* copper scandium aluminum oxide (Cu2ScAl3O8) in R-3m, #166: MACE-MPA-0 (machine-learned potential) E_f -2.46 eV atom⁻¹
* AlCuSSe in R3m, #160: DFT (LDA) E_f -0.71 eV atom⁻¹
* strontium tin oxide (SrSnO3) in Imma, #74: DFT-PBE E_f -2.22 eV atom⁻¹
* strontium ruthenium oxide (Sr3Ru2O7) in I4/mmm, #139: DFT-PBE (remark: doubtful: it includes the strain energy of another functional's geometry) E_f -1.95 eV atom⁻¹
* AgSc2GeN4 in P-6m2, #187: SCAN (remark: doubtful: it includes the strain energy of another functional's geometry) E_f -0.68 eV atom⁻¹
* γ-TiCu in P4/nmm: DFT-r2SCAN (remark: doubtful: it includes the strain energy of another functional's geometry) E_f -0.15 eV atom⁻¹; vs lab value: formation enthalpy -22.25 kJ/mol (calorimetry)
* lanthanum scandium oxide (LaScO3) in P3m1, #156: DFT-PBEsol (remark: doubtful: it includes the strain energy of another functional's geometry) E_f -3.38 eV atom⁻¹
* intermetallic W6CoCu in Pm-3, #200: DFT-PBEsol E_f 0.21 eV atom⁻¹
* Y2GeSiO7 in Cm, #8: DFT-PBEsol E_f -3.02 eV atom⁻¹
* Ba3SSe2 in P-6m2, #187: DFT-PBE E_f -2.00 eV atom⁻¹
* vanadium lead germanide (V6PbGe) in P-6m2, #187: PET-OMAD-S (machine-learned potential) E_f 0.02 eV atom⁻¹
* vanadium hafnium silicide (VHf7Si8) in Pmmm, #47: DFT-PBE (remark: doubtful: it includes the strain energy of another functional's geometry) E_f -0.42 eV atom⁻¹
* lead tin selenide (Pb6SnSe7) in I4/mmm, #139: DFT-r2SCAN (remark: doubtful: it includes the strain energy of another functional's geometry) E_f -0.64 eV atom⁻¹
* lithium chloride (LiCl) in P6_3/mmc, #194: DFT-r2SCAN E_f -1.96 eV atom⁻¹; vs lab value: LiCl (Fm-3m): formation enthalpy -408.5 kJ/mol (compiled standard enthalpy)
* indium gallium aluminum phosphide (InGaAlP3) in Cm, #8: PET-OMat-S+D3(BJ) (machine-learned potential) E_f -0.38 eV atom⁻¹
* ordered Cd0.5Zn0.5S in R-3m, #166: DFT (LDA) E_f -0.61 eV atom⁻¹
* β-Si3N4 in P63/m, started as P63/m: DFT-PBEsol E_f -1.26 eV atom⁻¹; vs lab value: formation enthalpy -828 kJ/mol, or -1.226 eV/atom (powder, 298.15 K, fluorine combustion calorimetry)
* copper silicide (CuSi2) in I4/mcm, #140: DFT-r2SCAN E_f 0.39 eV atom⁻¹
* SiZr3O8 in R-3m, #166: DFT-PBEsol E_f -3.03 eV atom⁻¹
* indium gallium gold antimonide (In2Ga3AuSb6) in P3m1, #156: DFT-PBE E_f -0.07 eV atom⁻¹
* V3Ta2CN4 in Cm, #8: PBE+rVV10L (remark: doubtful: it includes the strain energy of another functional's geometry) E_f -1.01 eV atom⁻¹
* Ga2Al3NAs4 in I-4m2: DFT-PBEsol E_f -0.40 eV atom⁻¹
* Ge3S2Se in Immm, #71: DFT-PBEsol E_f -0.25 eV atom⁻¹
* tin lead selenide (SnPbSe2) in R-3m, #166: MACE-MPA-0 (machine-learned potential) E_f -0.50 eV atom⁻¹
* HfNb4N5 in Immm: DFT-PBEsol E_f -1.39 eV atom⁻¹
* vanadium silicide (VSi) in Pnma, #62: DFT-r2SCAN E_f -0.42 eV atom⁻¹
* ordered VSe1.5Te0.5 in P3m1, #156: DFT-PBE (remark: doubtful: it includes the strain energy of another functional's geometry) E_f -0.57 eV atom⁻¹
* HfV4Si3 in I4/mcm: DFT-PBEsol E_f -0.48 eV atom⁻¹
* TaNb2P3 in P-6m2: DFT-PBE E_f -1.01 eV atom⁻¹
* Ge2C in I4/mmm: rev-vdW-DF2 E_f 1.31 eV atom⁻¹
* ZrSb2O in Cmmm: DFT-PBEsol E_f -0.74 eV atom⁻¹
* ZrZn3 in Fm-3m: DFT-PBEsol (remark: doubtful: it includes the strain energy of another functional's geometry) E_f -0.16 eV atom⁻¹